First-principles data

Ag4Au5Zn (#10)
functional: WC
calculated Eg: 0.00 eV

PtAs (#194)
functional: HSE
calculated Eg: 0.00 eV

Sc2Si4O11 (#2), +1.6% uniaxial strain along [100]
functional: TASK
calculated Eg: 5.67 eV

Sr2CoO3Cl (P4/nmm), spins alternating (100) planes
functional: HISS
calculated Eg: 0.00 eV

ZrPdSi3 (P2/m)
functional: HSE
calculated Eg: 0.00 eV

Ge3SeTe2 (#164)
functional: rSCAN
calculated Eg: 0.24 eV

PtPdNi6Si4 (Pm)
functional: HSE
calculated Eg: 0.00 eV

TiFeNiGa (#216)
functional: HSE
remark: not the ground state; doubtful
calculated Eg: 0.00 eV

AgAuNiBi (#156)
functional: HISS+SOC
calculated Eg: 0.00 eV

Y3Au2Cd3 (#189)
functional: DFT-LDA
calculated Eg: 0.00 eV

Nb6Cr5Ni (Immm), on the lattice of Nb6Mo5Ni
functional: GGA-PBEsol
calculated Eg: 0.00 eV

NbTi2Si2C5 (#156)
functional: AM05
calculated Eg: 0.00 eV

Ti4CoCu8Al3 (#123), -1.6% biaxial strain in the (001) plane
functional: HISS
calculated Eg: 0.00 eV

PdSiS2Se (#12)
functional: HSE
calculated Eg: 2.18 eV

Pb4CdTe5 (I4/mmm), +1% biaxial strain in the (001) plane
functional: HSE
calculated Eg: 0.66 eV

SrB6 (Pm-3m), -0.75% uniaxial strain along [110]
functional: r²SCAN
calculated Eg: 0.00 eV
expt.: unstrained SrB6 (cubic hexaboride, Pm-3m): band gap = 1.15 eV (single crystal, ARPES)